Simulation summary

Calculations on Ti$_{4}$NbN$_{5}$ (No. 166) with PBE yield a volume per atom of 10 A^3/atom.

With PBE, we obtain for lautite (CuAsS) (Pnma) (-1% biaxial strain in the (001) plane) a volume per atom of 20 A^3/atom. In experiments on unstrained CuAsS (Pnma), the volume is 19.35 Å³/atom (298 K, diffraction).

Calculations on MoZrS$_{4}$ (No. 65) (pressurized to 3 GPa) with r2SCAN yield a volume per atom of 20 A^3/atom.

With r2SCAN+rVV10, we obtain for rock-salt lead monotelluride a volume per atom of 34 A^3/atom. In experiments on it, the volume is 33.90 Å³/atom (diffraction).

With PBE, we obtain for CaCdGeP$_{2}$ (No. 186) (uniaxial [11$\bar{2}$0] strain of -1%) a volume per atom of 24 A^3/atom.

Calculations on GeSiO$_{4}$ (No. 4) (under biaxial strain of +0.75% in the (001) plane) with PBEsol yield a volume per atom of 15 A^3/atom.

With LDA, we obtain for B2 WMo (Pm-3m) a volume per atom of 15 A^3/atom.

With PBE, we obtain for HfZrMo2N4 (P-6m2) (-2% biaxial strain in the (0001) plane) a volume per atom of 11 A^3/atom.

With PBE, we obtain for KFe$_{2}$As$_{2}$ (No. 139) (uniaxial [110] strain of -3%) a volume per atom of 20 A^3/atom.

Calculations on Al$_{3}$B$_{2}$As$_{3}$Sb$_{2}$ (No. 160) (pressurized to 4 GPa) with PBE yield a volume per atom of 21 A^3/atom.

Calculations on wurtzite CdO (P63mc) with LDA yield a volume per atom of 16 A^3/atom. Experiment gives CdO (Fm-3m) a volume of 12.94 Å³/atom (diffraction).

With MACE-MPA-0 (machine-learned potential), we obtain for MoW$_{2}$NbC$_{4}$ (No. 25) a volume per atom of 11 A^3/atom.

With PET-MAD-S 1.6 (machine-learned potential), we obtain for GaAl$_{3}$P$_{4}$ (No. 8) a volume per atom of 20 A^3/atom.

With PBEsol, we obtain for Mn$_{2}$Co$_{4}$GaSi (No. 166) a volume per atom of 11 A^3/atom.

Calculations on β-tritin tetranitride (uniaxial [0001] strain of -1.5%) with PBE yield a volume per atom of 17 A^3/atom.

Calculations on Rb$_{2}$K$_{3}$Cl$_{5}$ (No. 12) (under biaxial strain of -1.2% in the (010) plane) with WC yield a volume per atom of 26 A^3/atom.

With PBEsol, we obtain for Cd$_{2}$Sn (No. 194) (pressurized to 6 GPa) a volume per atom of 22 A^3/atom.

Calculations on KCu$_{4}$S$_{3}$ (No. 123) with MACE-MPA-0 (machine-learned potential) yield a volume per atom of 18 A^3/atom.

With vdW-DF2, we obtain for MnCoPtNi (No. 47) (under biaxial strain of +1.5% in the (001) plane) a volume per atom of 14 A^3/atom.

Calculations on rock-salt calcium monoselenide with PBE yield a volume per atom of 27 A^3/atom.

With PBE, we obtain for YGa$_{2}$N$_{3}$ (No. 164) a volume per atom of 11 A^3/atom.

With PBE, we obtain for MoC$_{2}$ (No. 180) a volume per atom of 9 A^3/atom.

Calculations on HfTa$_{3}$C$_{4}$ (No. 221) (under biaxial strain of +3% in the (111) plane) with SevenNet-0 (machine-learned potential) yield a volume per atom of 12 A^3/atom.

With MACE-MPA-0 (machine-learned potential), we obtain for HfTaCN (No. 160) a volume per atom of 11 A^3/atom.

Calculations on cubic pyrochlore Cd$_{2}$Re$_{2}$O$_{7}$ with WC yield a volume per atom of 12 A^3/atom. In experiments on Cd2Re2O7 (Fd-3m), the volume is 12.13 Å³/atom (diffraction).

With PBE, we obtain for AuNiSe$_{2}$ (No. 38) a volume per atom of 23 A^3/atom.

Calculations on rock-salt YBi (Fm-3m) with PBEsol yield a volume per atom of 30 A^3/atom.

Calculations on Cu3GeO4 (Cm) with rVV10 yield a volume per atom of 12 A^3/atom.

With PET-OMat-S (machine-learned potential), we obtain for In$_{3}$Ga$_{2}$Al$_{2}$As$_{7}$ (No. 160) (under biaxial strain of -1% in the (0001) plane) a volume per atom of 26 A^3/atom.

Calculations on In2PAs (P-4m2) with revPBE+D3(BJ) yield a volume per atom of 27 A^3/atom.

Calculations on Sn7C4Ge3 (R3m) (at 3 GPa) with PET-OMAD-S (machine-learned potential) (remark: doubtful: it relaxed to a cell whose proportions differ from the given one's by over 8%) yield a volume per atom of 20 A^3/atom.

Calculations on Ga$_{3}$AlAs$_{4}$ (No. 25) (under biaxial strain of +2% in the (100) plane) with PBE yield a volume per atom of 25 A^3/atom.